PBE predicts that Cs₃Ta₂NbO₉ (P3̄m1) has a ρ_calc of 7.758 g/cm^3, a ⟨dNN⟩ of 2.242 angstrom, a length of lattice vector a of 5.861 angstrom, a lattice parameter c of 7.178 angstrom and a Cs-site bond length averaged over the 12 nearest neighbours of 2.930 angstrom. r2SCAN predicts that CuCd (Pm3̄m) (+1% (001) biaxial strain) has a ρ_calc of 9.274 g/cm^3, a ⟨dNN⟩ of 2.736 angstrom, a minimum first-shell coordination distance d_min of Cu of 2.736 angstrom, a maximum distance from Cu to its first-shell neighbors of 2.736 angstrom and an out-of-plane strain ε⊥ for the (001) orientation of -1.554 %. PBEsol predicts that MgS (R3m) has a ρ_calc of 2.074 g/cm^3, a ⟨dNN⟩ of 2.446 angstrom, a length of lattice vector a of 4.007 angstrom, a lattice parameter c of 48.68 angstrom and a minimum pair distance r_min around Mg sites of 2.444 angstrom. As measured, MgS (Fm-3m) has a density of 2.68 g/cm³ (pycnometry). PBEsol gives Rb₂Pd₃Te₄ (Fddd) a ρ_calc of 6.081 g/cm^3, a ⟨dNN⟩ of 2.872 angstrom, a length of lattice vector a of 6.774 angstrom, a lattice constant b of 11.67 angstrom, a lattice parameter c of 27.64 angstrom and a Te-site bond length averaged over the 3 nearest neighbours of 2.616 angstrom. r2SCAN predicts that ordered Rb₁.₅Li₀.₅O (Pn3̄m) has a ρ_calc of 3.578 g/cm^3, a ⟨dNN⟩ of 2.813 angstrom, a length of lattice vector a of 6.496 angstrom and a Rb-site bond length averaged over the 4 nearest neighbours of 2.813 angstrom. PBE predicts that Y2Al5BN8 (P3m1) has a ρ_calc of 3.825 g/cm^3, a ⟨dNN⟩ of 1.882 angstrom, a length of lattice vector a of 3.235 angstrom, a lattice parameter c of 20.86 angstrom and an Y-site bond length averaged over the 4 nearest neighbours of 2.177 angstrom. PBEsol predicts that ordered Sn₁.₅Ge₀.₅C (P6₃mc) has a ρ_calc of 6.412 g/cm^3, a ⟨dNN⟩ of 2.260 angstrom, a length of lattice vector a of 3.754 angstrom, a lattice parameter c of 19.21 angstrom and an avg. 1NN shell distance (Sn site) of 2.246 angstrom. PBE gives AgGaS₂ (R3m) a ρ_calc of 5.123 g/cm^3, a ⟨dNN⟩ of 2.456 angstrom, a length of lattice vector a of 3.618 angstrom, a lattice parameter c of 20.74 angstrom and a minimum pair distance r_min around Ag sites of 2.419 angstrom. Experimentally, AgGaS2 (chalcopyrite, I-42d) has a density of 4.72 g/cm³ (X-ray). PBE+D3(BJ) predicts that Sn₃ZnO₄ (P1̄) has a ρ_calc of 5.815 g/cm^3, a ⟨dNN⟩ of 2.094 angstrom, a length of lattice vector a of 5.934 angstrom, a lattice constant b of 5.988 angstrom and a lattice parameter c of 8.036 angstrom. PBEsol gives Ca₃SnTi₂O₉ (Cmmm) a ρ_calc of 4.442 g/cm^3, a ⟨dNN⟩ of 2.048 angstrom, a length of lattice vector a of 5.516 angstrom, a lattice constant b of 16.59 angstrom, a lattice parameter c of 3.911 angstrom and a Ca-site bond length averaged over the 12 nearest neighbours of 2.765 angstrom. PBE gives InGa₂BP₄ (P3m1) (P3m1 site ordering, fraction of unlike pairs = 10%) a ρ_calc of 4.078 g/cm^3, a ⟨dNN⟩ of 2.272 angstrom, a length of lattice vector a of 3.789 angstrom and a lattice parameter c of 25.48 angstrom. PBEsol gives sphalerite-type CdTe a ρ_calc of 5.819 g/cm^3, a ⟨dNN⟩ of 2.812 angstrom, a length of lattice vector a of 6.495 angstrom and a Te-site bond length averaged over the 4 nearest neighbours of 2.812 angstrom. Measurements on it find a density of 5.87 g/cm³ (cubic, 300 K) and a = 6.482 Å (zincblende, 298 K). rev-vdW-DF2 predicts that C (R3̄m) ([11̄00] axis strained uniaxially by -0.5%) has a ρ_calc of 2.222 g/cm^3, a ⟨dNN⟩ of 1.418 angstrom, a minimum first-shell coordination distance d_min of C of 1.418 angstrom, a maximum distance from C to its first-shell neighbors of 1.422 angstrom and an average strain perpendicular to the loading direction of 0.045 %. Measurements on unstrained C (fcc) find a density of 3.515 g/cm³. PBEsol predicts that In₂YAlN₄ (Pm) has a ρ_calc of 5.740 g/cm^3, a ⟨dNN⟩ of 2.038 angstrom, a length of lattice vector a of 5.433 angstrom, a lattice constant b of 3.472 angstrom, a lattice parameter c of 6.159 angstrom and a β angle of the conventional unit cell of 90.64 degrees. PBEsol predicts that TaSiC₂ (P3m1) has a ρ_calc of 7.935 g/cm^3, a ⟨dNN⟩ of 1.956 angstrom, a length of lattice vector a of 3.195 angstrom, a lattice parameter c of 5.516 angstrom and a Ta-site bond length averaged over the 4 nearest neighbours of 2.075 angstrom. PBE predicts that GaIn₂N₃ (P3m1) has a ρ_calc of 6.460 g/cm^3, a ⟨dNN⟩ of 2.070 angstrom, a length of lattice vector a of 3.459 angstrom, a lattice parameter c of 16.94 angstrom and an In-site bond length averaged over the 4 nearest neighbours of 2.156 angstrom. PBEsol predicts that Li₂Nb₂O₃Te₃ (R3) has a ρ_calc of 5.756 g/cm^3, a ⟨dNN⟩ of 2.248 angstrom, a length of lattice vector a of 5.860 angstrom, a lattice parameter c of 18.35 angstrom and a Te-site bond length averaged over the 4 nearest neighbours of 2.840 angstrom. PBE predicts that RuNi₂Si (Fm3̄m) has a ρ_calc of 8.578 g/cm^3, a ⟨dNN⟩ of 2.493 angstrom, a length of lattice vector a of 5.758 angstrom and a Si-site bond length averaged over the 8 nearest neighbours of 2.493 angstrom. PBEsol gives BaRu₂P₂ (I4/mmm) a ρ_calc of 6.929 g/cm^3, a ⟨dNN⟩ of 2.522 angstrom, a length of lattice vector a of 4.015 angstrom, a lattice parameter c of 11.93 angstrom and a Ru-site bond length averaged over the 4 nearest neighbours of 2.306 angstrom. PBEsol predicts that CrNiSe₂ (P3̄m1) has a ρ_calc of 7.173 g/cm^3, a ⟨dNN⟩ of 2.488 angstrom, a length of lattice vector a of 3.595 angstrom, a lattice parameter c of 5.555 angstrom and a Cr-site bond length averaged over the 8 nearest neighbours of 2.583 angstrom. PBE+D3(BJ) predicts that NbSnS₄ (P6̄m2) has a ρ_calc of 4.701 g/cm^3, a ⟨dNN⟩ of 2.537 angstrom, a length of lattice vector a of 3.442 angstrom, a lattice parameter c of 11.70 angstrom and a Nb-site bond length averaged over the 6 nearest neighbours of 2.499 angstrom. r2SCAN predicts that TiO₂ (P6₂22) has a ρ_calc of 2.245 g/cm^3, a ⟨dNN⟩ of 1.808 angstrom, a length of lattice vector a of 5.710 angstrom, a lattice parameter c of 6.274 angstrom and a Ti-site bond length averaged over the 4 nearest neighbours of 1.808 angstrom. When TiO2 (rutile, P42/mnm) is measured, the density is 4.2 g/cm³. PBEsol predicts that Si7C (P-43m) has a ρ_calc of 2.519 g/cm^3, a ⟨dNN⟩ of 2.122 angstrom, a length of lattice vector a of 5.161 angstrom and an avg. 1NN shell distance (Si site) of 2.243 angstrom. PBE+D3(BJ) gives SbBiSe₂Te (R3m) a ρ_calc of 7.105 g/cm^3, a ⟨dNN⟩ of 2.939 angstrom, a length of lattice vector a of 4.161 angstrom, a lattice parameter c of 28.82 angstrom and a Bi-site bond length averaged over the 6 nearest neighbours of 3.056 angstrom. In the lab, it shows a = 4.16, c = 29.41 Å (powder XRD of crushed crystals). PBE gives TiTaCSi (P4/mmm) a ρ_calc of 7.987 g/cm^3, a ⟨dNN⟩ of 2.341 angstrom, a length of lattice vector a of 3.455 angstrom, a lattice parameter c of 4.683 angstrom and a Ti-site bond length averaged over the 6 nearest neighbours of 2.409 angstrom. PBE gives NaLaVO₄ (I4mm) a ρ_calc of 5.197 g/cm^3, a ⟨dNN⟩ of 2.047 angstrom, a length of lattice vector a of 3.798 angstrom and a lattice parameter c of 12.26 angstrom. PBEsol predicts that Lu₂ScAlO₆ (P6̄m2) has a ρ_calc of 7.096 g/cm^3, a ⟨dNN⟩ of 1.997 angstrom, a length of lattice vector a of 3.446 angstrom, a lattice parameter c of 11.78 angstrom and a Lu-site bond length averaged over the 6 nearest neighbours of 2.230 angstrom. PBE predicts that In₇As₃PSb₃ (P1) has a ρ_calc of 5.300 g/cm^3, a ⟨dNN⟩ of 2.692 angstrom, a length of lattice vector a of 7.761 angstrom, a lattice constant b of 7.766 angstrom, a lattice parameter c of 7.775 angstrom and an In-site bond length averaged over the 4 nearest neighbours of 2.750 angstrom. PBE gives Ga2Al3Sb2As3 (Cm) a ρ_calc of 4.377 g/cm^3, a ⟨dNN⟩ of 2.530 angstrom, a length of lattice vector a of 21.78 angstrom, a lattice constant b of 4.204 angstrom, a lattice parameter c of 5.930 angstrom and a β angle of the conventional unit cell of 105.7 degrees. PBEsol predicts that VN (F4̄3m) has a ρ_calc of 5.127 g/cm^3, a ⟨dNN⟩ of 1.897 angstrom, a length of lattice vector a of 4.382 angstrom and a minimum pair distance r_min around V sites of 1.897 angstrom. Experiment gives VN (cubic, Fm-3m) a density of 6.11 g/cm³. r2SCAN predicts that cubic perovskite PbZrO₃ has a ρ_calc of 7.982 g/cm^3, a ⟨dNN⟩ of 2.253 angstrom, a length of lattice vector a of 4.161 angstrom and a Zr-site bond length averaged over the 6 nearest neighbours of 2.081 angstrom. In experiments on it, the density is 7.9826 g/cm³ (cubic perovskite, 520 K, X-ray density from lattice constant) and a = 4.15 Å (cubic, 573 K). PBEsol predicts that Sb (P4/mmm) has a ρ_calc of 7.049 g/cm^3, a ⟨dNN⟩ of 3.047 angstrom, a length of lattice vector a of 3.068 angstrom, a lattice parameter c of 3.047 angstrom and a Sb-site bond length averaged over the 6 nearest neighbours of 3.061 angstrom. Experimentally, Sb (R-3m) has a density of 6.7 g/cm³ (cast).